First-principles data

PBEsol gives B2 MgAg in Pm-3m (remark: without LO-TO splitting) a highest Γ-point phonon frequency of 221 1/cm.
PET-OMat-S (machine-learned potential) predicts that BaSrHf2O6 in P4/mmm (P4/mmm order with 67% unlike pairs) has a total energy minus that of the P4/mmm configuration in which 33% of pairs are unlike of 1.990 meV atom⁻¹.
MACE-MPA-0 (machine-learned potential) gives SnSiO$_4$ in Pc, No. 7 (biaxial ε$_∥$ = -1%, (001) plane) an E(ε) − E(0) of 0.799 meV atom⁻¹ and a mean in-plane stress (negative in compression) of -0.774 GPa.
Stillinger-Weber (force field) predicts that CdZn$_3$S$_2$Se$_2$ in Cmm2, No. 35 (biaxial ε$_∥$ = +1.6%, (100) plane) has an E(ε) − E(0) of 4.461 meV atom⁻¹ and a mean in-plane stress (negative in compression) of 1.978 GPa.
PBEsol predicts that PdNiGe$_2$ in P2$_1$/m, No. 11 (biaxial ε$_∥$ = +2%, (001) plane) has an average DOS within approximately ±0.2 eV of the Fermi level of 0.302 states/eV per atom, an E(ε) − E(0) of 6.323 meV atom⁻¹ and a mean in-plane stress (negative in compression) of 3.490 GPa.
LDA gives Cs$_4$SnS$_4$ in P$\bar{4}$3m, No. 215 a cell volume per atom of 34 A^3/atom.
LDA predicts that GaInSb$_2$ in P3m1, No. 156 (biaxial ε$_∥$ = -1%, (0001) plane) has a strain component in the direction normal to (0001) of 0.491 %.
PET-OMAD-S+D3(BJ) (machine-learned potential) predicts that Sc$_2$Ga$_2$Al$_3$N$_7$ in Cm, No. 8 ((001) plane strained biaxially by -3.6%, remaining dimensions unchanged) has an E(ε) − E(0) of 48.49 meV atom⁻¹ and a mean in-plane stress (negative in compression) of -25.40 GPa.
vdW-DF-cx predicts that trigonal Se in P3221 (+1.6% biaxial strain in the (10-10) plane, other dimensions held) has an E(ε) − E(0) of 3.498 meV atom⁻¹ and a mean in-plane stress (negative in compression) of 1.487 GPa.
Measurements on unstrained CaMg2Sb2 (P-3m1) find a volume of 28.51 Å³/atom (diffraction). MACE-MPA-0+D3(BJ) (machine-learned potential) gives CaMg$_2$Sb$_2$ in P$\bar{3}$m1, No. 164 ([1$\bar{1}$00] axis strained uniaxially by +1.2%) a cell volume per atom of 28 A^3/atom.
PET-OMat-S (machine-learned potential) gives Ti3Ni3SiGe2 in P-62m a cell volume per atom of 14 A^3/atom.
LDA (VWN) gives PbGe in F$\bar{4}$3m, No. 216 (at the lattice parameters of SnGe) a calculated energy band gap of 0.0 eV.
PBE predicts that V2GaN in P63/mmc (+2% uniaxial strain along [0001]) has a cell volume per atom of 12 A^3/atom.
HSE06 predicts that Ca$_5$ZnO$_6$ in Amm2, No. 38 has a calculated smallest direct gap of 3.896 eV.
PBE gives Mg2SiO4 in Fd-3m a lowest optical phonon frequency at Γ (imaginary shown as negative) of 191.9 1/cm.
Experimentally, Ta (Im-3m) at ambient pressure has a C44 of 82.6 GPa (single crystal) and a transverse speed of sound of 2.03 km/s. Experimentally, Ta (bcc (A2), Im-3m) at ambient pressure has a longitudinal speed of sound of 4240 m/s. Experimentally, Ta (bcc, Im-3m) at ambient pressure has a Poisson's ratio of 0.342 (298 K) and a Debye temperature of 245 K (298 K). r2SCAN predicts that alpha-tantalum (at 2 gigapascals) has a single-crystal elastic constant C44 of 83.09 GPa, a Poisson's ratio (Voigt–Reuss–Hill average) of 0.345, a longitudinal acoustic velocity (polycrystalline average) of 4.302 km s⁻¹, a transverse elastic wave velocity in the polycrystal of 2.095 km s⁻¹ and a θ$_D$ from elastic constants of 267.5 K.
GW (G0W0 from PBE) gives YInGa2O6 in R3 a calculated smallest direct gap of 4.149 eV.
MACE-MPA-0 (machine-learned potential) gives NiCoPt$_2$ in Cmmm, No. 65 (biaxial ε$_∥$ = -2%, (010) plane) a cell volume per atom of 13 A^3/atom.
PBE predicts that BN in P-6m2 (remark: doubtful: it includes the strain energy of another functional's geometry) has a relative total energy (P63/mmc phase taken as zero) of 2584 meV atom⁻¹.
MACE-MPA-0 (machine-learned potential) predicts that LiCrAsI in P3m1, No. 156 has a single-crystal elastic constant C44 of 11.05 GPa, a Poisson's ratio (Voigt–Reuss–Hill average) of 0.307, a longitudinal acoustic velocity (polycrystalline average) of 3.380 km s⁻¹, a transverse elastic wave velocity in the polycrystal of 1.784 km s⁻¹ and a θ$_D$ from elastic constants of 210.5 K.
PBEsol gives TaNbO5 in Pm a cell volume per atom of 14 A^3/atom.
PBE predicts that MnAuNiIn in P$\bar{4}$3m, No. 215 has an average DOS within approximately ±0.4 eV of the Fermi level of 0.474 states/eV per atom, a spin polarization near the Fermi level of -6.71 % and a max. atomic spin moment m$_s$ of 3.533 μB.
PBE predicts that YSc$_2$In$_2$N$_5$ in Immm, No. 71 (biaxial ε$_∥$ = -2%, (100) plane) has a calculated smallest direct gap of 1.423 eV.
PBEsol predicts that CaSnTi$_2$O$_6$ in Pmm2, No. 25 has a mass per unit volume of 4.513 g/cm3, a nearest-neighbor distance averaged over all atoms of 1.941 Å, a lattice constant a of 3.678 Å, a unit-cell parameter b of 7.538 Å and a mean distance between the tin site and the 4 closest atoms of 2.267 Å.